Simulation summary

| Compound | Space group | Case | Functional | Result | observed |
|---|---|---|---|---|---|
| orthorhombic FrAuS (francium gold sulfide) | Cmcm, orthorhombic | - | r²SCAN | static dielectric constant 8.2 | - |
| alpha-Ga2O3 | R-3c | +1.5% uniaxial strain along [1-100] | HSE06 | computed band gap 4.54 eV | unstrained Ga2O3 (α, corundum, R-3c): band gap 5.1 eV |
| trigonal ordered AgGa₀.₅Al₀.₅O₂ | P-3m1, trigonal | - | PET-MAD-S 1.6 (machine-learned potential) | volume 11.5 Å³/atom | - |
| orthorhombic intermetallic V₂Pt | Fmmm, orthorhombic | - | HSE06 | computed band gap 0.00 eV | - |
| tetragonal NaBaAgSnS₄ | I-4, tetragonal | - | r²SCAN | formation energy -1.18 eV/atom | - |
| rhombohedral ordered GeSe₀.₅Te₀.₅ | R-3m, rhombohedral | - | HSE06 | formation energy -0.08 eV/atom | - |
| monoclinic Sc₆In₂GaS₃ (scandium indium gallium sulfide) | C2/m, monoclinic | - | PBEsol | formation energy -1.26 eV/atom | - |
| tetragonal Ca₄AsS₂Cl | I4/mmm, tetragonal | - | HSE06 | computed smallest direct gap 2.269 eV | - |
| Mg₂Ni₃Si Laves phase | - | - | r²SCAN | lattice constant a 4.947 Å; lattice constant c 10.98 Å; density 5.411 g/cm³; mean distance to the nearest neighbour 2.445 Å | a = 5.004, c = 11.089 Å |
| rhombohedral BiIn₃S₂Te₄ | R3m, rhombohedral | in the BiSc₃S₂Te₄ lattice | SG4 | density of states within about 0.2 eV of the Fermi level 0.208 states/eV per atom | - |
| tetragonal Bi₂OS₂ | P4/nmm, tetragonal | +6.75% shear, axes [001] and [100] | r²SCAN+D3(BJ) | energy relative to the unstrained cell 4.643 meV/atom; shear stress 1.005 GPa | - |
| tetragonal ordered W₀.₅Mo₀.₅Si₁.₇₅Ge₀.₂₅ | I4mm, tetragonal | under 3 GPa pressure | HISS+SOC | computed band gap 0.00 eV | - |